Task: estimate the r²SCAN result for monoclinic Sc3O4Br (P21/m, monoclinic).
Answer: density ρ 3.87 g/cm^3 and E_coh 6.45 eV per atom

Task: estimate the r²SCAN result for the (001) surface of CaBe5P4 (P21/c).
Answer: ionisation energy 4.9 eV

Q: What does r2SCAN+rVV10 give for monoclinic NiSnSb2S6 (P21/c, monoclinic)?
A: The magnetization M is 0.0 Bohr magnetons per atom.

Task: estimate the r2SCAN+U result for monoclinic Y15Fe4ScTa4O40 (Pm, monoclinic).
Answer: maximum local moment m_max 3.85 Bohr magnetons, μ_0M_s 0.00 T and ferromagnetic stabilization energy relative to the lowest competing magnetic order -120.1 meV per magnetic atom

Q: What does r²SCAN give for a (310)-oriented surface of tetragonal LuMn4Si2 (P42/mnm, tetragonal)?
A: The surface energy is 1.8 J m-2.

Q: What does HSE06 give for cristobalite SiO2 (P41212, tetragonal)?
A: The calculated energy gap is 7.5 eV.
Experiment gives SiO2 (phase not stated) a band gap of 9.0 eV (indirect).

Q: What does r²SCAN give for orthorhombic Sr3CoNbN4 (Pnna, orthorhombic)?
A: The formation energy from the elements is -0.9 eV per atom.

Task: estimate the r2SCAN+U result for Ni6V2O11 (P-3).
Answer: magnetization M 0.0 Bohr magnetons per atom

Q: What does LAK give for orthorhombic Rb3Na2SiP3 (Ibam, orthorhombic)?
A: The atomic volume is 27 Å³/atom.

Task: estimate the DD-RSH-CAM result for tetragonal KCN (P4/mmm, tetragonal).
Answer: calculated bandgap difference (lowest direct − fundamental, DD-RSH-CAM) 0.01 eV

Task: estimate the r²SCAN result for Al2O3 (Pna21) (no spin).
Answer: atomic volume 9 Å³/atom
When Al2O3 (Pna21) is measured, the volume is 9.03 Å³/atom (diffraction).

Task: estimate the r²SCAN result for TmTe (I41md).
Answer: bulk modulus B 69 GPa
When TmTe (Fm-3m) is measured, the bulk modulus is 46 GPa.

Q: What does HSE06 give for monoclinic NaMgScWO6 (P21, monoclinic)?
A: The bulk modulus calculated with the HSE06 hybrid functional is 144 GPa, the shear modulus calculated with the HSE06 hybrid functional is 78 GPa and the Young's modulus calculated with HSE06 is 198 GPa.

Q: What does r²SCAN give for tetragonal Nb2V5CrBeB4 (P4/mcc, tetragonal)?
A: The elastic shear modulus is 170 GPa and the elastic modulus (E) is 411 GPa.

Task: estimate the r²SCAN result for tetragonal GeRu2O6 (P-421m, tetragonal) (spin-restricted).
Answer: atomic volume 10 Å³/atom

Task: estimate the r²SCAN result for monoclinic Hf3PtC2 (P21/m, monoclinic).
Answer: density ρ 14.33 g/cm^3, E_coh 7.70 eV per atom and DOS(E_F) 0.311 per eV per atom

Task: estimate the r2SCAN+U result for monoclinic Ni2FeCrO5 (C2/m, monoclinic).
Answer: maximum local moment m_max 3.69 Bohr magnetons, μ_0M_s 0.00 T and ferromagnetic stabilization energy relative to the lowest competing magnetic order -110.1 meV per magnetic atom

Q: What does r²SCAN give for monoclinic BaTi3Ga5 (Cm, monoclinic)?
A: The formation energy from the elements is -0.5 eV per atom.

Q: What does r2SCAN+rVV10 give for the (011) surface of C26H26O2N10S14 (P-1)?
A: The surface energy is 0.1 J m-2.

Task: estimate the r²SCAN result for hexagonal Mn2Fe3Ge (P63/mmc, hexagonal).
Answer: atomic volume 13 Å³/atom

Q: What does r²SCAN give for ScPd3Ge (P21/m)?
A: The density ρ is 8.94 g/cm^3, the E_coh is 4.76 eV per atom and the DOS(E_F) is 0.471 per eV per atom.

Task: estimate the r2SCAN+rVV10 result for tetragonal Th2GaAs (I41/amd, tetragonal).
Answer: elastic shear modulus 46 GPa and elastic modulus (E) 118 GPa

Task: estimate the r2SCAN+rVV10 result for orthorhombic NiCoSnS4 (Imma, orthorhombic).
Answer: density ρ 4.71 g/cm^3, energy above the convex hull of competing phases 39 meV atom⁻¹, E_coh 4.18 eV per atom and DOS(E_F) 0.10 per eV per atom

Q: What does r2SCAN+rVV10 give for triclinic FeBSe3 (P-1, triclinic)?
A: The magnetization M is 0.0 Bohr magnetons per atom.

Task: estimate the HSE06 result for tetragonal AgCu2AsS4 (I-42m, tetragonal).
Answer: calculated energy gap 1.5 eV

Task: estimate the r²SCAN result for Li2ZnGe (F-43m).
Answer: formation energy from the elements -0.4 eV per atom

Q: What does r2SCAN+rVV10 give for Sc2SbTe5 (C2/m)?
A: The atomic volume is 32 Å³/atom.

Q: What does r²SCAN give for monoclinic K2Ba4Sr2Cr2ZrTiRu4O24 (C2/m, monoclinic)?
A: The calculated energy gap is 0.8 eV.

Q: What does r²SCAN give for CrRu4Ga2Al (I4mm)?
A: The atomic volume is 13 Å³/atom.

Q: What does r²SCAN give for TiTaS6 (P-1)?
A: The atomic volume is 20 Å³/atom.

Task: estimate the r²SCAN result for a (11-1)-oriented surface of monoclinic Sc3ZrO (Cm, monoclinic).
Answer: surface energy 1.5 J m-2

Q: What does r2SCAN+rVV10 give for orthorhombic SmSF (Cmme, orthorhombic)?
A: The atomic volume is 23 Å³/atom.
In experiments on SmSF (P4/nmm), the volume is 17.18 Å³/atom (diffraction).